* HfTiSe$_{4}$, 2D slab: DFT (LDA) (remark: doubtful) DOS within ~0.4 eV of E$_{F}$ 0.206 states/eV per atom
* TaWSi4 (Cmmm), (010) surface, 12.0 Å film: SevenNet-0 (machine-learned potential) E$_{surf}$ 1.19 J m⁻²
* GaN, neutral vacant Ga site, 36-atom supercell: DFT (PBEsol) (remark: doubtful) net spin magnetization integrated over the cell 2.988 μ_B
* α-cristobalite SiO$_{2}$: Tersoff (force field) atomic volume 15.3 A^3/atom [experimental value: volume 14.27 Å³/atom (296 K, diffraction)]
* WSeTe (P$\bar{6}$m2, #187): PBE+D3(BJ) theoretical max. energy gap near E$_{F}$ 0.736 eV, theoretical E$_{LUMO}$ − E$_{HOMO}$ 0.736 eV
* Si$_{5}$C (P3m1, #156), B substituting for C, substitution level 1/4: DFT (PBE) a 3.598 Å, c-axis length 9.120 Å, avg. dopant–NN distance (4 neighbors) 2.124 Å, change in cell volume per atom 0.369 %
* LaPt$_{2}$Si$_{2}$ (P4/nmm, #129): PET-OMat-S (machine-learned potential) atomic volume 18.5 A^3/atom
* InGa2Al3As6 (Cm): DFT (PBEsol) average distance from As to its 4 nearest neighbors 2.485 Å
* SnGe$_{2}$SiO$_{8}$ (Imm2, #44), Al substituting for Ge (site 1 of 2), substitution level 1/6: DFT (r2SCAN) (remark: doubtful) energy of substitution -2.21 eV
* (11$\bar{2}$0)-oriented AuCrO$_{2}$ surface (R$\bar{3}$m, #166), 9.1 Å thick layer: vdW-DF-C09 largest on-site spin moment 2.887 μ_B
* Hg$_{3}$BiSbS$_{2}$Cl$_{8}$ (Cm, #8): SevenNet-l3i5+D3(BJ) (machine-learned potential) atomic volume 26.6 A^3/atom
* Al$_{4}$P$_{3}$Sb (P1, #1), Si substituting for P (site 2 of 3), substitution level 1/12: PBE0 (remark: doubtful) net spin magnetization integrated over the cell 0.000 μ_B, largest on-site spin moment 0.000 μ_B